According to rev-vdW-DF2, BAs in P63/mmc has a volume of 18.3 Å³ per atom. As measured, BAs (F-43m) has a volume of 13.63 Å³/atom (diffraction).